With PBEsol, we obtain for rhombohedral intermetallic Ba2IrCu [R3m, rhombohedral] (-0.75% (0001) biaxial strain) (remark: without LO-TO splitting) a highest optical phonon frequency at Γ of 205 cm^-1.
With PET-OMat-S (machine-learned potential), we obtain for trigonal AsIn4N3 [P3m1, trigonal] (remark: without LO-TO splitting) a highest optical phonon frequency at Γ of 507 cm^-1.
Calculations on Al3As2Sb [I-4m2] with PET-OMat-S+D3(BJ) (machine-learned potential) (remark: without LO-TO splitting) yield a highest optical phonon frequency at Γ of 373 cm^-1.
With HSE06, we obtain for cubic intermetallic ScHfAl4 [F-43m, cubic] (remark: without LO-TO splitting) a highest optical phonon frequency at Γ of 486 cm^-1.
Measurements on CsBH4 (Fm-3m) find a highest zone-centre phonon of 2287 cm⁻¹ (powder, 295 K, Raman). Calculations on CsBH4 [F-43m] with r²SCAN (remark: without LO-TO splitting) yield a highest optical phonon frequency at Γ of 2351 cm^-1.
Calculations on SrHOBr [P63mc] with HSE06 (remark: without LO-TO splitting) yield a highest optical phonon frequency at Γ of 3798 cm^-1.
With PBEsol, we obtain for hexagonal germanium carbide (GeC) [P-6m2, hexagonal] (-1% (0001) biaxial strain) (remark: without LO-TO splitting) a highest optical phonon frequency at Γ of 936 cm^-1.
With PBEsol, we obtain for cubic lead monoxide (PbO) [P213, cubic] (remark: without LO-TO splitting) a highest optical phonon frequency at Γ of 388 cm^-1.
With r²SCAN+D3(BJ), we obtain for Ga2TeS [P-3m1] (+4.5% shear strain between [1-100] and [0001]) (remark: without LO-TO splitting) a highest optical phonon frequency at Γ of 313 cm^-1.
Calculations on rhombohedral Pb3S2Se3Zn2 [R3m, rhombohedral] (same cell size and shape as Pb3Sn2S2Se3) with PET-OMat-S (machine-learned potential) (remark: without LO-TO splitting) yield a highest optical phonon frequency at Γ of 229 cm^-1.
Experimentally, unstrained In2S3 (beta, I41/amd) has a highest zone-centre phonon of 368 cm⁻¹ (300 K, Raman). With PBEsol, we obtain for In2S3 [R-3c] (+1% biaxial strain in the (10-10) plane) (remark: without LO-TO splitting) a highest optical phonon frequency at Γ of 328 cm^-1.
Calculations on cubic antiperovskite potassium auride oxide with r²SCAN (remark: without LO-TO splitting) yield a highest optical phonon frequency at Γ of 252 cm^-1.
Calculations on PtTe5 [P2/m] with PET-OMat-S (machine-learned potential) (remark: without LO-TO splitting) yield a highest optical phonon frequency at Γ of 154 cm^-1.
With HSE06, we obtain for trigonal CPbSi [P-3m1, trigonal] (remark: without LO-TO splitting) a highest optical phonon frequency at Γ of 1439 cm^-1.
With PBEsol, we obtain for MgIn [P4/mmm] (remark: without LO-TO splitting) a highest optical phonon frequency at Γ of 200 cm^-1.
In the lab, unstrained CuInO2 (3-layer polytype, R-3m) shows a highest zone-centre phonon of 678 cm⁻¹ (powder, Raman). Calculations on delafossite copper indium oxide [R-3m, rhombohedral] ([11-20], [1-100] shear strain component = +1.2%) with HSE06 (remark: without LO-TO splitting) yield a highest optical phonon frequency at Γ of 675 cm^-1.
Calculations on orthorhombic ordered Si0.25Sn0.25Ge0.5O2 [Imm2, orthorhombic] with PET-MAD-S 1.6 (machine-learned potential) (remark: without LO-TO splitting) yield a highest optical phonon frequency at Γ of 880 cm^-1.
With HSE06, we obtain for tetragonal intermetallic ZrAuAl2 [P4/mmm, tetragonal] (remark: without LO-TO splitting) a highest optical phonon frequency at Γ of 325 cm^-1.
Calculations on hexagonal potassium cadmium phosphide (KCdP) [P63/mmc, hexagonal] with r²SCAN (remark: without LO-TO splitting) yield a highest optical phonon frequency at Γ of 274 cm^-1.
Calculations on tetragonal intermetallic FePt2Ni [P4/mmm, tetragonal] (-0.5% (001) biaxial strain) with EAM (force field) (remark: without LO-TO splitting) yield a highest optical phonon frequency at Γ of 240 cm^-1.
Calculations on cubic nickel arsenide (Ni2As) [Fm-3m, cubic] with GAM (remark: without LO-TO splitting) yield a highest optical phonon frequency at Γ of 254 cm^-1.
Calculations on tetragonal intermetallic SrMg2Sn2 [I4/mmm, tetragonal] with HISS (remark: without LO-TO splitting) yield a highest optical phonon frequency at Γ of 287 cm^-1.
Calculations on hexagonal intermetallic TiNiGa [P-62m, hexagonal] with MACE-MPA-0 (machine-learned potential) (remark: without LO-TO splitting) yield a highest optical phonon frequency at Γ of 242 cm^-1.
Calculations on trigonal Cd5HgSe4Te2 [P3m1, trigonal] (uniaxial ε_[11-20] = +4.5%, ε_⊥ = 0) with PBEsol (remark: without LO-TO splitting) yield a highest optical phonon frequency at Γ of 181 cm^-1.